Calculated properties

At the SOGGA level, the (110) surface of CaPtZn3 in Cmcm (10.3 Å film) shows a N(E) within ~0.2 eV of E$_{F}$ of 0.407 states/eV per atom.
At the DFT (PBEsol) level, Zr2NbPd in P4/mmm shows a lowest optical-branch frequency at the BZ center (negative for an imaginary mode) of 115.5 1/cm.
At the r2SCAN meta-GGA level, PbHf$_{2}$ZrO$_{7}$ in P2$_{1}$/m shows a ΔE$_{f}$ of -3.4 eV/atom.
At the HSE03 level, Ta$_{2}$Fe$_{3}$Co in P6$_{3}$/mmc shows a calculated band-gap energy of 0.0 eV.
At the DFT (PBEsol) level, a neutral Te vacancy (V$_\text{Te}$) (site 7 of 9) in a sheet of Hf$_{4}$ZrSTe$_{9}$ (calculated in a cell of 30 atoms) shows a calculated gap between the highest occupied and lowest unoccupied levels of 0.000 eV.
At the PET-OMAD-S (machine-learned potential) level, Sr$_{3}$Li$_{2}$AuSn$_{3}$ in R32 shows a largest normal-mode wavenumber at the simulation cell's Brillouin-zone center of 356.0 1/cm.
At the DFT (PBEsol) level, Fe$_{10}$CoNi in P$\bar{1}$ (remark: doubtful: it relaxed to a cell whose proportions differ from the given one's by over 8%) shows a ΔE$_{mix}$ vs. C2/m Fe$_{5}$Co and C2/m Fe$_{5}$Ni of 1.301 meV per atom, a Poisson's ratio (Hill) of 0.291, a polycrystalline longitudinal sound velocity of 6.007 km s⁻¹, a shear sound speed (polycrystalline) of 3.263 km s⁻¹ and a Debye temperature from elastic constants of 486.6 K.
According to DFT (PBEsol), a neutral Y vacancy (V$_\text{Y}$) (site 2 of 2) in Y$_{4}$SnC$_{2}$Bi in P$\bar{6}$m2 (32-site supercell, all Δμ = 0 relative to the elemental phases) (remark: doubtful) has a formation energy of 5.2 eV.
At the DFT-LDA level, an Ag-on-Sr substitution (Ag$_\text{Sr}$) in ordered Sr$_{0.75}$Ca$_{0.25}$Se in Pm$\bar{3}$m (1 out of 12) (remark: doubtful: it includes the strain energy of another functional's geometry) shows a substitution energy E$_{sub}$ of 5.5 eV.
According to OFR2, a Ge-on-Zn substitution (Ge$_\text{Zn}$) in chalcopyrite zinc tin arsenide (1 out of 8) (remark: doubtful: it includes the strain energy of another functional's geometry) has a substitution energy E$_{sub}$ of 1.8 eV.
According to PET-OMat-S (machine-learned potential), a Nb-on-Hf substitution (Nb$_\text{Hf}$) (site 1 of 3) in HfTaC$_{2}$ in P3m1 (1 out of 9) has a substitution energy E$_{sub}$ of 1.0 eV.
At the DFT (PBEsol) level, an IrRhGe$_{4}$(110) slab in I4$_{1}$/amd (6.2 Å thick film) shows a calculated band-gap energy of 0.0 eV.
According to DFT-LDA, a La-on-Ca substitution (La$_\text{Ca}$) in CaYNi$_{2}$As$_{2}$ in P$\bar{3}$m1 (1 out of 4) (remark: doubtful: it includes the strain energy of another functional's geometry) has a substitution energy E$_{sub}$ of -0.6 eV.
According to DFT (PBEsol), SrCa$_{3}$Zr$_{4}$O$_{12}$ in P$\bar{4}$2m (remark: doubtful: the cell and its end members may not have kept one structure) has a ΔE$_{mix}$ vs. I4/mcm SrZrO$_{3}$ and I4/mcm CaZrO$_{3}$ of 1.836 meV per atom.
At the PET-OMat-S (machine-learned potential) level, CaRhCoP$_{2}$ in I$\bar{4}$m2 shows a second-order elastic constant C$_{44}$ of 77.45 GPa, a Poisson's ratio (Hill) of 0.259, a polycrystalline longitudinal sound velocity of 5.837 km s⁻¹, a shear sound speed (polycrystalline) of 3.329 km s⁻¹ and a Debye temperature from elastic constants of 445.9 K.
At the DFT (PBEsol) level, a Zr$_{4}$NbGa$_{3}$(101) slab in I4/mcm (11.7 Å thick film) shows an E$_{surf}$ of 2.0 J/m2.
At the r2SCAN+SOC level, Au substituting for Pt in La6Ir2PtNi in R3 (1 in 4) (remark: doubtful: it includes the strain energy of another functional's geometry) shows a substitution energy E$_{sub}$ of 0.8 eV.
According to HSE06 hybrid DFT, a neutral Ag vacancy (V$_\text{Ag}$) in Ba$_{2}$AgB$_{2}$O$_{6}$ in C2/m (66-site supercell, all Δμ = 0 relative to the elemental phases) (remark: doubtful: it includes the strain energy of another functional's geometry) has a formation energy of 0.6 eV.
According to DFT (PBEsol), a RuCu$_{5}$(100) slab in C2/m (11.5 Å thick film) has a N(E) within ~0.2 eV of E$_{F}$ of 0.558 states/eV per atom.
At the DFT (PBEsol) level, a 2D form of MgSn$_{4}$ZnO$_{6}$ (remark: doubtful) shows an IP of 5.1 eV.
At the HSE06 hybrid DFT level, an YMoO$_{3}$(100) slab in Pnma (11.8 Å thick film) (remark: not the ground state) shows a net magnetization of 0.6 μ_B/atom.
According to HSE06 hybrid DFT, Ti$_{7}$WC$_{6}$N$_{2}$ in Pm has a N(E) within ~0.4 eV of E$_{F}$ of 0.236 states/eV per atom.
At the MACE-MPA-0 (machine-learned potential) level, a Se-on-S substitution (Se$_\text{S}$) (site 1 of 2) in KIrS$_{2}$ in R3m (1 out of 14) shows a substitution energy E$_{sub}$ of 0.3 eV.
According to DFT-LDA, a slab model of the (110) surface of Ta$_{8}$Zn (t ≈ 14 Å, outermost Ta atoms replaced with Nb) has a N(E) within ~0.2 eV of E$_{F}$ of 0.944 states/eV per atom.
At the HISS level, a neutral W vacancy (V$_\text{W}$) in WMoC in P$\bar{3}$m1 (calculated in a cell of 24 atoms) shows a N(E) within ~0.4 eV of E$_{F}$ of 0.368 states/eV per atom.
According to rev-vdW-DF2, neutral antisite Ca on the Ba sublattice (Ca$_\text{Ba}$) (site 2 of 2) in ordered Ba$_{0.75}$Ca$_{0.25}$F$_{2}$ in I4/mmm (24-site supercell, all Δμ = 0 relative to the elemental phases) (remark: doubtful: it includes the strain energy of another functional's geometry) has a formation energy of 0.1 eV.
According to DFT (PBEsol), MnFeAs in P$\bar{6}$2m has a mean atomic volume of 12 Å^3/atom. As measured, it has a volume of 13.38 Å³/atom (diffraction).
At the DFT-LDA level, an YFeF$_{6}$(100) slab in C2/m (10.5 Å thick film) shows a net magnetization of 0.6 μ_B/atom.
According to r2SCAN meta-GGA, a Sr$_{2}$Ni$_{3}$(100) slab in Immm (4.2 Å thick film) has a work function φ of 2.7 eV.
According to optB86b-vdW, the (100) surface of SrRuSn3 in I4mm (9.6 Å film) has a N(E) within ~0.2 eV of E$_{F}$ of 0.716 states/eV per atom.
According to PBEsol+DMFT, a C40 vanadium disilicide(11$\bar{2}$0) slab (5.3 Å thick film) has a largest screened d-shell local moment in the paramagnetic phase of 0.692 μ_B, a largest instantaneous d-shell magnetic moment of 1.994 μ_B and a mass enhancement factor of 1.347.
At the PET-OMat-S (machine-learned potential) level, a neutral Ni vacancy (V$_\text{Ni}$) (next to 4 Co, 4 Ni and 4 Pt) in FeCo$_{2}$PtNi$_{4}$ in P4mm (32-site supercell, all Δμ = 0 relative to the elemental phases) shows a formation energy of 1.4 eV.